DFT results

## Ti6BP2 in P-62m
OFR2 results
volume: 13.8 Å³ per atom

## LiScC in F-43m, -2% uniaxial strain along [111]
SCAN results
volume: 12.3 Å³ per atom

## ordered Sc0.25In0.25Ga0.5N in P3m1
GGA-PBEsol results
volume: 13.1 Å³ per atom

## zinc selenide ZnSe in P6_3/mmc
GGA-PBEsol results
volume: 18.5 Å³ per atom
observed: ZnSe (F-43m): volume = 22.55 Å³/atom (diffraction)

## scandium carbide Sc3C2 in P-3m1, at 15 GPa
r²SCAN results
electronic density of states near the Fermi level (within about 0.2 eV): 0.262 states/eV per atom

## intermetallic Ag7Sn in Fm-3m, +1% biaxial strain in the (111) plane
r²SCAN results
remark: without LO-TO splitting
ω_max(Γ): 161 cm^-1

## ordered In0.75Ga0.25As0.75Sb0.25 in Pmm2
BEEF-vdW results
heat of formation: -0.19 eV/atom

## InBi in P4/nmm
GGA-PBEsol results
remark: doubtful: it relaxed to a cell whose proportions differ from the given one's by over 8%
minimum optical phonon frequency ω_min at the Γ point (imaginary modes negative): 43.95 cm^-1

## AgCu2Pt in P-6m2
PET-OMAD-S (machine-learned potential) results
modulus of rigidity (Hill average): 55.38 GPa
aggregate Young's modulus Y (VRH): 149.2 GPa
C11: 260.5 GPa
C12: 141.3 GPa
C13: 99.93 GPa
C33: 262.7 GPa

## PbPtS3Se in C2/m
r²SCAN results
volume: 24.7 Å³ per atom

## CaIn2As2 in R-3m
r2SCAN-L results
heat of formation: -0.73 eV/atom

## ordered W0.375Mo0.625 in Im-3m, on the lattice of Nb3Mo5
LDA (VWN) results
electronic density of states near the Fermi level (within about 0.2 eV): 0.590 states/eV per atom